Ag2BeGeTe4 (I-4) / r2SCAN+rVV10 / cell volume per atom 28.2 A^3/atom
Hf2B2Bi (P-6m2) / DFT-r2SCAN / cell volume per atom 15.2 A^3/atom
Tl2MgSnTe4 (I-42m) / r2SCAN+rVV10 / cell volume per atom 32.6 A^3/atom
ZnAl4ON4 (R3m) / DFT-r2SCAN / cell volume per atom 10.7 A^3/atom
nickel beryllium silicide (Ni2Be3Si) (P31m, No. 157) / DFT-r2SCAN / cell volume per atom 9.3 A^3/atom
Cu1 F2 K3 O2 (Immm, No. 71) / r2SCAN+rVV10 / cell volume per atom 17.1 A^3/atom
copper zinc selenide (CuZnSe2) (P3m1, No. 156) / DFT-r2SCAN / cell volume per atom 21.4 A^3/atom
B4 Hf3 O12 (I-43d, No. 220) / DFT-r2SCAN / cell volume per atom 11.5 A^3/atom
lead vanadium oxide (PbVO3) (I4/m, No. 87) / r2SCAN+U / cell volume per atom 14.3 A^3/atom; vs observed: PbVO3 (P4mm): volume 13.53 Å³/atom (300 K, diffraction)
C3 Nb4 Si1 (P6_3/mmc, No. 194) / DFT-r2SCAN / cell volume per atom 12.6 A^3/atom
radium hafnium oxide (Ra2HfO4) (Pbam, No. 55) / DFT-HSE06 / cell volume per atom 17.8 A^3/atom
CsPt2SnGe (I4mm) / DFT-PBEsol / cell volume per atom 25.8 A^3/atom
Be2PH (Cmcm) / r2SCAN+rVV10 / cell volume per atom 11.9 A^3/atom
HgAlSbTe (R3m) / r2SCAN+rVV10 / cell volume per atom 31.6 A^3/atom
N2 Sc3 Si1 (P6_3/mmc, No. 194) / DFT-r2SCAN / cell volume per atom 13.8 A^3/atom
samarium scandium molybdenum oxide (Sm7ScMo6O30) (R-3, No. 148) / r2SCAN+U / cell volume per atom 12.4 A^3/atom